Within WC, zinc-blende ZnS (F-43m) (+2% uniaxial strain along [110]) is found to have a volume of 19.8 Å³/atom. In the lab, unstrained ZnS (F-43m) shows a volume of 19.84 Å³/atom (diffraction).
Within BEEF-vdW, Ru3Ni2Al5 (No. 10) is found to have a volume of 13.1 Å³/atom.
Mo2Ag2Cu (I4mm) (+2.4% uniaxial strain along [001]) was studied in MACE-MPA-0 (machine-learned potential), where its volume equals 15.8 Å³/atom.
Within DFT-r2SCAN, rock-salt PbSe (No. 225) (at 6 GPa) is found to have a volume of 26.8 Å³/atom. As measured, PbSe (Fm-3m) at ambient pressure has a volume of 28.67 Å³/atom (298 K, diffraction).
Within DFT-r2SCAN, Ag2CuAsS4 (I-4) is found to have a volume of 21.0 Å³/atom.
Within DFT (LDA), δ-Al3Ni2 (P-3m1) is found to have a volume of 13.0 Å³/atom.
Within DFT-HSE06, NbMoN (No. 129) (under biaxial strain of +2% in the (001) plane) is found to have a volume of 12.5 Å³/atom.
LaZn3In (No. 107) was studied in DFT-PBEsol, where its volume equals 20.6 Å³/atom.
NaBaSb (F-43m) was studied in PBEsol+D3(BJ), where its volume equals 38.0 Å³/atom.
Within r2SCAN+rVV10, GeHgSe2 (R3m) is found to have a volume of 26.4 Å³/atom.
Within DFT (LDA), fcc Au (under biaxial strain of +1.5% in the (111) plane) is found to have a volume of 16.8 Å³/atom. In the lab, unstrained Au (Fm-3m) shows a volume of 16.88 Å³/atom (293 K, diffraction).
Within DFT-r2SCAN, Hg3Zn3Se4Te2 (No. 8) (at 1 GPa) is found to have a volume of 27.4 Å³/atom.
Within rev-vdW-DF2, PdSe2 (Pbca) (-2% uniaxial strain along [100]) is found to have a volume of 20.5 Å³/atom. Measurements on unstrained PdSe2 (Pbca) find a volume of 21.20 Å³/atom (diffraction).
RhClIBr (No. 5) was studied in SCAN+rVV10, where its volume equals 27.4 Å³/atom.
Sn2TaSe4Te2 (No. 12) (under biaxial strain of +1% in the (001) plane) was studied in r2SCAN+D3(BJ), where its volume equals 28.0 Å³/atom.
NaS (No. 71) was studied in SCAN+rVV10, where its volume equals 22.5 Å³/atom. In the lab, NaS (R-3m) shows a volume of 26.23 Å³/atom (diffraction).